Calculated properties

Q: What does r2SCAN0 give for Ba3Mg8Sb(PO4)8 in P-1?
A: The formation energy is -2.88 eV/atom.

Task: estimate the revTPSS result for HoIr in Pm-3m.
Answer: density 15.55 g/cm³ and states at Fermi level 0.41 per eV per atom

Q: What does r2SCAN+rVV10 give for V5Se8 in C2/m?
A: The density is 5.69 g/cm³, the energy above competing phases is -18 meV/atom, the cohesive energy is 4.55 eV/atom and the states at Fermi level is 0.06 per eV per atom.

Q: What does r2SCAN+rVV10 give for MgGa₂Te₄ in I-4?
A: The density is 4.99 g/cm³, the energy above competing phases is -5 meV/atom and the cohesive energy is 3.11 eV/atom.

Task: estimate the r2SCAN+rVV10 result for permingeatite (Cu₃SbSe₄).
Answer: net magnetic moment 0.00 μB/atom

Q: What does r²SCAN give for the (10-1) surface of Cu3O2(BO3) in P21/c?
A: The surface energy is 0.73 J/m2.

Task: estimate the r2SCAN+rVV10 result for Ba2CdTe3 in Pnma.
Answer: calculated least direct gap 1.79 eV

Task: estimate the r2SCAN+rVV10 result for Na₄AgCl₅ in I4/m.
Answer: density 2.93 g/cm³, energy above competing phases 5 meV/atom and cohesive energy 3.27 eV/atom

Task: estimate the r²SCAN result for Y₂Cu₂Zn(011) in Immm.
Answer: adsorption energy of whole H2O in r2SCAN -0.95 eV

Q: What does r²SCAN give for Ag3SbS3 in P212121?
A: The net magnetic moment is 0.00 μB/atom.

Task: estimate the r²SCAN result for LaIrCu in Imma.
Answer: density 11.91 g/cm³, energy above competing phases 53 meV/atom, cohesive energy 5.48 eV/atom and states at Fermi level 0.43 per eV per atom

Q: What does GGA-PBEsol give for AlB2-type VB2 in P6/mmm?
A: The formation energy is -0.80 eV/atom.
In the lab, it shows a formation enthalpy of -203.67 kJ/mol (298 K).

Q: What does r²SCAN give for Ta₁₁RuSi₂₄(11-2) in C2?
A: The surface energy is 2.02 J/m2.

Q: What does HSE give for In₃SiCN₃ in Pm?
A: The calculated least direct gap is 1.88 eV, the density is 6.41 g/cm³ and the energy above competing phases is 330 meV/atom.

Q: What does HSE give for white tin (tin)?
A: The net magnetic moment is 0.00 μB/atom.

Q: What does RPBE give for the (101) surface of PrPd2Al in Pnma?
A: The adsorption energy of whole H2S in RPBE is -0.43 eV.

Q: What does HSE give for Ca₂ZrO₄ in Pbam?
A: The calculated band gap is 5.47 eV.

Task: estimate the r²SCAN result for WAl₄ in Cm.
Answer: volume 15.8 Å³/atom

Q: What does r²SCAN give for Sc₃₂AuSb₃₁ in Im-3m (remark: the magnetic order is undecided)?
A: The net magnetic moment is 0.11 μB/atom.

Q: What does r²SCAN give for Sc6Mg2N in Fm-3m?
A: The calculated band gap is 0.00 eV.

Q: What does GGA-PBEsol give for Zr3Si2 in P4/mbm?
A: The bulk modulus is 142 GPa.

Task: estimate the r2SCAN+rVV10 result for tin diselenide (SnSe₂) in I4/mcm.
Answer: volume 25.4 Å³/atom
When SnSe2 (P-3m1) is measured, the volume is 25.64 Å³/atom (diffraction).

Task: estimate the r²SCAN result for the (101) surface of TiIr in P4/mmm (remark: on (101), with the saddle 0.76 eV below the gas).
Answer: barrier to splitting gaseous H2O in r2SCAN 0.00 eV

Task: estimate the r2SCAN0 result for magnesium hexafluorozirconate (MgZrF₆) in Fm-3m.
Answer: volume 15.6 Å³/atom

Q: What does the study of a defect in DD-RSH-CAM (with r2SCAN+rVV10's lattice and size correction) give for the Hᵢ defect in silver plumbite (Ag₂PbO₂) in C2/c?
A: The formation energy of interstitial H⁺ at the valence-band top, from H2 gas, by DD-RSH-CAM is -0.99 eV.

Task: estimate the r2SCAN+rVV10 result for BaAgSeF in P4/nmm.
Answer: formation energy -2.30 eV/atom

Q: What does r²SCAN give for Mg₂ZrIn₃ in P4/mmm?
A: The volume is 22.3 Å³/atom.

Task: estimate the r²SCAN result for pyrochlore lanthanum stannate.
Answer: electronic permittivity by r2SCAN 4.19

Q: What does the study of adsorption in HSE06+D4 (starting from r2SCAN's structures) give for a (010) slab of barium pyrovanadate (Ba₂V₂O₇) in P-1?
A: The adsorption energy of H by HSE06+D4 is -0.19 eV.

Q: What does HSE give for KTP-type KSnO(AsO₄)?
A: The net magnetic moment is 0.00 μB/atom.

Task: estimate the HSE result for Y2Ge2O7 in P21/c.
Answer: calculated least direct gap 5.81 eV

Task: estimate the r²SCAN result for Eu₂AuPb in P4/mmm.
Answer: largest atomic moment 6.90 μB, magnetisation 0.00 T, size of the spin polarisation at Fermi level 0.00 % and lead of parallel spins over the best other order -11 meV per magnetic atom